DFT results

| Crystal | Symmetry | Case | Method | Remark | Result | expt. |
|---|---|---|---|---|---|---|
| BaCuGa₂ | Cmcm | - | DFT (r2SCAN) | - | a-axis lattice constant 4.133 Å; lattice parameter b 12.34 Å; cell parameter along the c axis 7.163 Å; crystallographic density D_x 6.189 g/cc; average nearest-neighbor distance 2.711 Å; smallest interatomic separation 2.485 Å | - |
| Sr₁₁Ca | P4/mmm | - | DFT (r2SCAN) | - | a-axis lattice constant 6.069 Å; cell parameter along the c axis 18.09 Å | - |
| Zn₃V₂O₈ | Cmce | Bi_V, 1/4 substitution | DFT (r2SCAN) | - | a-axis lattice constant 6.133 Å; lattice parameter b 11.73 Å; cell parameter along the c axis 8.334 Å; average nearest-neighbor distance at the 4-coordinate dopant site 2.012 Å; change in average atomic volume 4.127 % | - |
| 2H-NbS₂ | P6₃/mmc | - | r2SCAN+D3(BJ) | - | a-axis lattice constant 3.331 Å; cell parameter along the c axis 11.94 Å | a = 3.31, c = 11.89 Å (hexagonal, two-layer) |
| BaPtBi3 | P1 | Cs substituting for Ba, 1 in 6 | DFT (r2SCAN) | - | a-axis lattice constant 6.662 Å; lattice parameter b 6.620 Å; cell parameter along the c axis 7.161 Å; average nearest-neighbor distance at the 16-coordinate dopant site 3.890 Å; change in average atomic volume 0.544 % | - |
| Ca₂Zn₃Ga₄Al | P-4m2 | - | DFT (r2SCAN) | - | a-axis lattice constant 4.111 Å; cell parameter along the c axis 11.15 Å | - |
| La₂PtSe | R-3m | S_Se, 1/7 substitution | DFT (r2SCAN) | - | a-axis lattice constant 4.208 Å; cell parameter along the c axis 22.27 Å; average nearest-neighbor distance at the 6-coordinate dopant site 3.103 Å; change in average atomic volume -0.684 % | - |
| TlOCl | Pmmn | - | HSE06+D3 | - | a-axis lattice constant 3.682 Å; lattice parameter b 4.162 Å; cell parameter along the c axis 8.345 Å; crystallographic density D_x 6.645 g/cc; average nearest-neighbor distance 2.326 Å; average interlayer spacing 8.345 Å | - |
| Y3AlC | Pm-3m | N substituting for C, 1 in 8 | DFT (r2SCAN) | - | a-axis lattice constant 4.872 Å; average nearest-neighbor distance at the 6-coordinate dopant site 2.430 Å; change in average atomic volume -0.950 % | - |
| RbBr | R3m | - | hybrid DFT (HSE06) | - | a-axis lattice constant 4.817 Å; cell parameter along the c axis 25.35 Å; crystallographic density D_x 3.235 g/cc; average nearest-neighbor distance 3.479 Å; avg. distance from Rb to its 6 NNs 3.492 Å | RbBr (cubic, Fm-3m): density = 3.35 g/cm³ (298 K) |
| HfTi₂Rh₄In | C2/m | - | DFT (r2SCAN) | doubtful: the cells may differ in a second way, such as a distortion that only some of them made, so their differences needn't come from the stated change | a-axis lattice constant 8.116 Å; lattice parameter b 4.275 Å; cell parameter along the c axis 8.157 Å | - |
| AuCu₂Zn | I4/mmm | - | DFT (r2SCAN) | - | a-axis lattice constant 3.803 Å; cell parameter along the c axis 7.497 Å | - |
| LaBi₂O₄I | P4/mmm | - | DFT (r2SCAN) | - | a-axis lattice constant 4.008 Å; cell parameter along the c axis 9.790 Å | a = 4.001, c = 9.656 Å (diffraction) |
| Rb2TcCl6 | Fm-3m | S substituting for Cl, 1 in 24 | DFT (r2SCAN) | - | a-axis lattice constant 9.918 Å; avg. dopant–NN distance 2.074 Å; change in average atomic volume 0.295 % | - |
| beta-Mg₂Si | - | Nb_Mg, 3.85% Nb doping | DFT (r2SCAN) | - | a-axis lattice constant 6.323 Å; average nearest-neighbor distance at the 4-coordinate dopant site 2.651 Å; change in average atomic volume -0.692 % | - |
| TaNb₂MoS₈ | P-6m2 | - | rVV10 | - | a-axis lattice constant 3.333 Å; cell parameter along the c axis 24.66 Å | - |
| CdZnSSe | P3m1 | - | hybrid DFT (HSE06) | - | a-axis lattice constant 4.081 Å; cell parameter along the c axis 26.95 Å | - |
| K₄AuCuAs₂ | C2/m | Cs_K, 1/16 substitution | DFT (r2SCAN) | - | a-axis lattice constant 7.671 Å; lattice parameter b 10.06 Å; cell parameter along the c axis 6.002 Å; average nearest-neighbor distance at the 15-coordinate dopant site 3.737 Å; change in average atomic volume 1.843 % | - |
| HgZnO₂ | I-42d | - | DFT (r2SCAN) | - | a-axis lattice constant 5.012 Å; cell parameter along the c axis 9.235 Å; crystallographic density D_x 8.532 g/cc; average nearest-neighbor distance 2.046 Å; smallest interatomic separation 1.966 Å | - |
| SrAg₂S₂ | P-3m1 | Pb_Sr, 1/9 substitution | DFT (r2SCAN) | - | a-axis lattice constant 4.282 Å; cell parameter along the c axis 7.028 Å; average nearest-neighbor distance at the 6-coordinate dopant site 2.998 Å; change in average atomic volume 0.086 % | - |
| Ta₅Rh | P4/mmm | - | DFT (r2SCAN) | - | a-axis lattice constant 3.255 Å; cell parameter along the c axis 9.762 Å | - |
| In₃Ga₂Al₃As₈ | P222 | Sn_In (site 2 of 3), 1/6 substitution | DFT (r2SCAN) | - | a-axis lattice constant 5.849 Å; lattice parameter b 5.847 Å; cell parameter along the c axis 11.73 Å; average nearest-neighbor distance at the 4-coordinate dopant site 2.680 Å; change in average atomic volume 1.033 % | - |
| LiBa₂AlS₄ | P2₁/m | Br_S (site 1 of 3), 1/16 substitution | DFT (r2SCAN) | - | a-axis lattice constant 7.284 Å; lattice parameter b 6.982 Å; cell parameter along the c axis 8.255 Å; average nearest-neighbor distance at the 2-coordinate dopant site 2.672 Å; change in average atomic volume 0.738 % | - |
| CaVO₂ | C2/m | Nb_V, 1/8 substitution | DFT-PBEsol | - | a-axis lattice constant 5.406 Å; lattice parameter b 3.207 Å; cell parameter along the c axis 5.435 Å; average nearest-neighbor distance at the 6-coordinate dopant site 2.224 Å; change in average atomic volume 0.510 % | - |
| HgZn₃SeTe₃ | P3m1 | Sb_Te (next to 1 Hg and 3 Zn), 1/12 substitution | DFT (r2SCAN) | - | a-axis lattice constant 4.287 Å; cell parameter along the c axis 14.34 Å; average nearest-neighbor distance at the 4-coordinate dopant site 2.592 Å; change in average atomic volume -0.650 % | - |
| K₂SCl₆ | Fm-3m | - | DFT (r2SCAN) | - | a-axis lattice constant 9.731 Å | - |
| Ga₄PSb₃ | R3m | Sn_Sb (site 2 of 3), 1/12 substitution | DFT (r2SCAN) | - | a-axis lattice constant 4.211 Å; cell parameter along the c axis 41.59 Å; average nearest-neighbor distance at the 4-coordinate dopant site 2.592 Å; change in average atomic volume -0.114 % | - |
| K₄NaAt₅ | R-3m | - | hybrid DFT (HSE06) | - | a-axis lattice constant 5.077 Å; cell parameter along the c axis 62.66 Å; crystallographic density D_x 4.379 g/cc; average nearest-neighbor distance 3.578 Å; smallest interatomic separation 3.432 Å | - |
| MnRh2Al | Fm-3m | - | DFT (r2SCAN) | - | a-axis lattice constant 6.009 Å; crystallographic density D_x 8.809 g/cc; average nearest-neighbor distance 2.602 Å; smallest interatomic separation 2.602 Å | a = 6.022 Å (L2_1 Heusler) |
| Bi₂Si₃O₉ | P6₃/m | Mn_Si, 1/6 substitution | hybrid DFT (HSE06) | - | a-axis lattice constant 6.889 Å; cell parameter along the c axis 9.599 Å; average nearest-neighbor distance at the 4-coordinate dopant site 1.764 Å; change in average atomic volume 0.454 % | - |
| HfTi₂Si₂ | P4/mbm | - | DFT (r2SCAN) | - | a-axis lattice constant 6.887 Å; cell parameter along the c axis 3.374 Å | - |
| GaAl₃N₂As₂ | P3m1 | - | DFT (r2SCAN) | - | a-axis lattice constant 3.556 Å; cell parameter along the c axis 11.86 Å | - |